LiCaAl3N4 (I41/a): calculated and measured properties

Volume. Calculations give 10.99 Å³/atom with r2SCAN+rVV10, 11.06 Å³/atom with r²SCAN and 11.04 Å³/atom with HSE06. Measurements give 11.13 Å³/atom (293 K, diffraction).